Crystal, Symmetry, System, Theory, Remark, Result, observed
hexagonal BeAl2C2, P63/mmc, -, r2SCAN, -, bulk modulus 178 GPa, -
rhombohedral Ca2PbZrO6, R3, -, r2SCAN, -, bulk modulus 126 GPa, -
tetragonal manganese distannide, I4/mcm, -, r2SCAN, -, max. atomic moment 3.60 μ_B; volume magnetization μ0M 0.00 T; magnitude of the spin polarization at the Fermi level 0.00 %; ferromagnetic stabilization energy relative to the lowest competing magnetic order -74 meV per magnetic atom, "ordered moment 2.33 μB (for Mn, neutron diffraction)"
cubic KNa2SbSe3(201) surface, P213, -, r2SCAN+rVV10, -, surface energy per unit area 0.38 J/m^2, -
BeP2, C2/c, (11-1) surface, band alignment in G0W0 (on r2SCAN's bands), -, "quasiparticle ionisation energy (IE) from G_0W_0 5.86 eV; EA (G0W0, most stable surface) 4.08 eV", -
monoclinic ordered Mg8.5Zn2.5GaSe12(100) surface, Pm, -, r2SCAN, -, surface energy per unit area 0.56 J/m^2, -
tetragonal CaNi3Zn8, I41/amd, -, r2SCAN, -, shear modulus G 42 GPa; elastic modulus (E) 110 GPa, -
triclinic ordered TlMg6Cd2In0.5Al0.5Se9(001) surface, P1, -, r2SCAN, may be polar, surface energy per unit area 0.80 J/m^2, -
BaLaSb, I4/mmm, -, r2SCAN+rVV10, -, volume 37.9 Å^3/atom, -
triclinic Mg7HfSn7GeF48, P1, -, HSE06, -, theoretical energy gap 4.73 eV, -
tetragonal Zr3Co34Ga33, P4/m, -, r2SCAN, -, net magnetization 0.00 Bohr magnetons per atom, -
cubic BaHg3ZnTe5, P213, -, r2SCAN+rVV10, -, net magnetization 0.00 Bohr magnetons per atom, -